| Crystal | Space group | Case | Theory | Remark | Result | lab value |
|---|---|---|---|---|---|---|
| rhombohedral CdGePBi | R3m, No. 160 | - | SevenNet-l3i5 (machine-learned potential) | - | volume 26.3 Å³ per atom | - |
| trigonal Ga₃NPAs | P3m1, No. 156 | - | DFT (PBEsol) | - | lattice constant a 3.685 Å; lattice constant c 9.128 Å; density 5.090 g/cm³; mean distance to the nearest neighbour 2.179 Å; shortest distance from Ga to its first shell of neighbours 1.952 Å; longest distance from Ga to its first shell of neighbours 2.452 Å | - |
| Si4Ge3C | P-43m | +3% biaxial strain in the (001) plane | r2SCAN meta-GGA | - | density 3.801 g/cm³; mean distance to the nearest neighbour 2.180 Å; shortest distance from C to its first shell of neighbours 2.053 Å; longest distance from C to its first shell of neighbours 2.053 Å; strain normal to the (001) plane -2.189 % | - |
| orthorhombic Ge₂N₂O | Cmc2₁, No. 36 | -1.6% equibiaxial strain in (001) | GLLB-SC | - | theoretical smallest direct gap 5.102 eV | - |
| ReSSe | - | sheet | DFT (PBEsol) | - | density of states within about 0.2 eV of the Fermi level 0.525 states/eV per atom; mean in-plane Young's modulus of the sheet 131.0 N/m | - |
| trigonal Sn₃S₅Se | P3m1, No. 156 | - | PET-OMat-S+D3(BJ) (machine-learned potential) | - | lowest optical phonon at the zone centre (negative if imaginary) 19.58 cm⁻¹ | - |
| Mn2P | P-62m | - | optB86b-vdW | - | net moment 1.16 μB per atom | - |
| zinc-blende ZnS | F-43m | -2.4% uniaxial strain along [110] | r2SCAN meta-GGA | - | volume 19.2 Å³ per atom | unstrained ZnS (F-43m): volume = 20.51 Å³/atom (diffraction) |
| orthorhombic Sn₂AsBr | Pmn2₁, No. 31 | +1% equibiaxial strain in (010) | rev-vdW-DF2 | - | lattice constant a 4.223 Å; lattice constant b 11.44 Å; lattice constant c 4.919 Å; density 5.481 g/cm³; mean distance to the nearest neighbour 2.788 Å; shortest distance from Br to its first shell of neighbours 2.923 Å | - |
| rhombohedral In₆AlAs₄Sb₃ | R3m, No. 160 | - | PET-OMat-S (machine-learned potential) | - | shear modulus (Hill average) 21.96 GPa; Young's modulus (Hill average) 56.34 GPa; elastic constant C11 75.94 GPa; elastic constant C12 28.53 GPa; elastic constant C13 23.90 GPa; elastic constant C33 84.79 GPa | - |
| hexagonal tungsten molybdenum sulfide (WMoS₄) | P6̄m2, No. 187 | +2.4% equibiaxial strain in (0001) | PBE+D3(BJ) | - | hole mass (harmonic mean over directions) 0.591 m_e; energy relative to the unstrained cell 16.99 meV/atom; mean in-plane stress, positive in tension 6.460 GPa | - |
| 1T-HfSe2 | P-3m1 | +0.5% biaxial strain in the (0001) plane | PET-OMat-S+D3(BJ) (machine-learned potential) | - | volume 24.5 Å³ per atom | - |
| RhPb | P63/mmc | on the lattice of RhSn | r2SCAN meta-GGA | - | density of states at the Fermi level 0.311 states/eV per atom; mean Fermi velocity 8.835 10⁵ m/s | - |
| monoclinic lead zirconium titanium oxide (Pb₅Zr₃Ti₂O₁₅) | Cm, No. 8 | - | DFT (PBEsol) | - | theoretical smallest direct gap 2.675 eV | - |
| monoclinic Cd₂Zn₂STe₃ | Cm, No. 8 | - | PET-OMAD-S (machine-learned potential) | without LO-TO splitting | top optical phonon 264 cm⁻¹ | - |
| trigonal zirconium tin sulfide (ZrSn₄S₁₀) | P3̄m1, No. 164 | +0.8% equibiaxial strain in (0001) | HSE06@PBE | - | theoretical smallest direct gap 2.400 eV | - |
| rhombohedral lead zinc sulfide (PbZn₆S₇) | R3m, No. 160 | - | PET-OMat-S (machine-learned potential) | without LO-TO splitting | top optical phonon 329 cm⁻¹ | - |
| Zn₂PBr | - | nanosheet | DFT (PBEsol) | doubtful | ionization potential 4.35 eV | - |
| monoclinic lanthanum yttrium scandium oxide (LaYSc₂O₆) | Cm, No. 8 | +2.25% [100] uniaxial strain, lateral dimensions fixed | r2SCAN meta-GGA | - | mean distance to the nearest neighbour 2.111 Å; shortest distance from Y to its first shell of neighbours 2.232 Å; longest distance from Y to its first shell of neighbours 2.439 Å | - |
| orthorhombic tungsten molybdenum sulfide (W₃MoS₈) | Pmm2, No. 25 | - | PBE+D3(BJ) | - | hole mass (harmonic mean over directions) 0.665 m_e | - |
| orthorhombic PbSi₃C₂Ge₂ | Pmm2, No. 25 | - | GFN1-xTB (tight binding) | - | lowest optical phonon at the zone centre (negative if imaginary) 42.76 cm⁻¹ | - |
| orthorhombic scandium lead niobium oxide (ScPb₂NbO₆) | Pmm2, No. 25 | - | r2SCAN meta-GGA | - | energy of formation -2.55 eV per atom | - |
| monoclinic lithium silver nickel telluride (LiAgNiTe₂) | C2/m, No. 12 | - | PET-OMat-S (machine-learned potential) | without LO-TO splitting | top optical phonon 446 cm⁻¹ | - |
| β-tin Si | I4₁/amd, No. 141 | +2.4% uniaxial strain parallel to [110] | DFT (PBEsol) | - | volume 15.2 Å³ per atom | unstrained Si (Fd-3m): volume = 20.02 Å³/atom (diffraction) |